Calculated properties

HSE gives Mg2LaY3 (P4/mmm) a calculated bandgap energy of 0.0 eV.

HISS gives trigonal MnNiPdS$_{6}$ (P312) (remark: not the ground state) a calculated bandgap energy of 0.0 eV.

LAK gives monoclinic Br$_{2}$I$_{2}$MoO (C2/m) a calculated bandgap energy of 0.0 eV.

HSE12s+SOC predicts that cubic CaInLiZr (F$\bar{4}$3m) has a calculated bandgap energy of 0.0 eV.

LDA gives trigonal GeSi$_{5}$ (P3m1) a calculated bandgap energy of 0.4 eV.

HSE predicts that tetragonal CdPbSb$_{2}$ (I$\bar{4}$2d) has a calculated bandgap energy of 0.0 eV.

GW (G₀W₀@r2SCAN) predicts that chalcopyrite AgInTe$_{2}$ has a calculated bandgap energy of 0.9 eV. As measured, it has a band gap of 0.95 eV (chalcopyrite, thermal gap at 0 K).

HSE predicts that monoclinic As$_{2}$GeSb (Cm) has a calculated bandgap energy of 0.0 eV.

HSE gives gamma AlTi (-2% uniaxial strain along [001]) a calculated bandgap energy of 0.0 eV. Experimentally, unstrained AlTi (phase not stated) has a band gap of 0 eV (metallic, no gap).

HSE gives tetragonal KMnSe$_{2}$ (I$\bar{4}$m2) a calculated bandgap energy of 0.0 eV.

r2SCAN+D3(BJ) gives cinnabar (HgS) (P3221) (+1.5% uniaxial strain along [0001]) a calculated bandgap energy of 1.7 eV. Experiment gives unstrained HgS (hexagonal, P3121) a band gap of 2.0 eV (300 K).

AK13 gives In2AlP2As (Cm) a calculated bandgap energy of 2.0 eV.

HSE predicts that rock-salt CTa (Fm$\bar{3}$m) (+0.8% biaxial strain in the (110) plane) has a calculated bandgap energy of 0.0 eV.

optB88-vdW predicts that Fe2CoGe (P4/mmm) (+1% biaxial strain in the (100) plane) has a calculated bandgap energy of 0.0 eV.

HSE predicts that MnW5Si2 (P-4m2) has a calculated bandgap energy of 0.0 eV.

GW (G₀W₀@r2SCAN) predicts that orthorhombic ordered W$_{0.25}$Mo$_{0.75}$Te$_{2}$ (Imm2) (-1.5% biaxial strain in the (010) plane) has a calculated bandgap energy of 1.0 eV.

r²SCAN predicts that trigonal CNTa$_{2}$Ti$_{2}$ (P$\bar{3}$m1) has a calculated bandgap energy of 0.0 eV.

DD-r2SCANH gives Ag2GaAlO4 (I-4) a calculated bandgap energy of 2.9 eV.

LDA gives trigonal CdPbSe$_{3}$Sn (P3m1) (on the lattice of MgPbSnSe3) a calculated bandgap energy of 0.0 eV.

HSE gives c-BP a calculated bandgap energy of 2.1 eV. As measured, it has a band gap of 2.0 eV (adamantine, 300 K).

HISS+SOC predicts that rhombohedral Hf$_{3}$N$_{8}$Si$_{3}$ (R$\bar{3}$m) has a calculated bandgap energy of 2.9 eV.

HSE predicts that Rh4Ni (C2/m) has a calculated bandgap energy of 0.0 eV.

r²SCAN predicts that Nb3Rh (Pm-3n) has a calculated bandgap energy of 0.0 eV. Experiment gives Nb3Rh (Pm-3n) a band gap of 0 eV (a metal, no gap).

HSE predicts that rhombohedral BaI$_{6}$K$_{2}$Sr (R3) (-1.5% biaxial strain in the (0001) plane) has a calculated bandgap energy of 5.2 eV.